Calculated properties

When monoclinic OsIrSbTeSeS (space group P2₁) is calculated with HSE06 hybrid DFT, the calculated band gap is 0.97 eV.

We ran r2SCAN meta-GGA on the (103) surface of TaW2Mo2 (space group P4/nmm) and found that its work function is 4.30 eV.

We ran r2SCAN meta-GGA on monoclinic Ni₄B₃ (space group C2/c) and found that its volume is 8.3 Å³/atom. When Ni4B3 (C2/c) is measured, the volume is 8.52 Å³/atom (diffraction).

When tetragonal In₈Hg₆PbTe₂₀ (space group I4̄) is calculated with r2SCAN+rVV10, the volume is 35.1 Å³/atom.

When monoclinic Al₂FeLi₃O₆ (space group C2/m) is calculated with r2SCAN+U, the volume is 8.4 Å³/atom.

When hexagonal GaCo₃Sc₂ (space group P6₃/mmc) is calculated with r2SCAN meta-GGA (remark: the magnetic order is undecided), the magnetic moment is 0.62 μB/atom.

When the (11-26) surface of La2(O2)3 (space group R-3c) is calculated with r2SCAN meta-GGA (remark: perhaps lowered by a distortion), the surface energy is 0.77 J/m2.

We ran r2SCAN+rVV10 on orthorhombic BaCsSb (space group Pnma) and found that its magnetic moment is 0.00 μB/atom.

When monoclinic gallium(III) arsenate (GaAsO₄) (space group P2₁/c) is calculated with G₀W₀@r2SCAN, the calculated band gap by G0W0 is 5.64 eV.

When monoclinic TiBiKO₄ (space group P2₁/c) is calculated with r2SCAN+rVV10, the holes' least distance to the next band, among the states near their edge is 0.00 eV, the hole mass in the lightest direction is 2.09 mₑ, the distance from the holes' edge to the other spin's is 0.00 eV and the holes' distance to the next band at their edge is 0.00 eV.

We ran r2SCAN meta-GGA on orthorhombic V₂TeO₇ (space group P2₁2₁2₁) and found that its hole self-trapping energy is 1.18 eV and its depth of the self-trapped hole's level is 2.35 eV.

When tetragonal La₈Ge₅Se (space group I4̄) is calculated with r2SCAN meta-GGA, the volume is 29.1 Å³/atom.

We ran r2SCAN+rVV10 on triclinic Bi₁₆YGdAs₆Te₁₈ (space group P1) (remark: the magnetic order is undecided) and found that its largest atomic moment is 7.03 μB, its magnetisation is 0.06 T and its lead of parallel spins over the best other order is -1 meV per magnetic atom.

When rutile molybdenum(IV) oxide (space group P4₂/mnm) is calculated with r2SCAN+U, the formation energy is -2.05 eV/atom. As measured, MoO2 (P42/mnm) has a formation enthalpy of -130 kcal/mol (tetragonal, TiO2 type, 298 K).

When orthorhombic Al₂ZnRh (space group Cmme) is calculated with r2SCAN meta-GGA, the density is 6.65 g/cm³, the cohesive energy is 4.11 eV/atom and the states at Fermi level is 0.254 per eV per atom.

When PtGe (space group P63/mmc) is calculated with revTPSS, the formation energy is -0.41 eV/atom. Experiment gives PtGe (Pnma) a formation enthalpy of -91 kJ/mol (by direct synthesis calorimetry).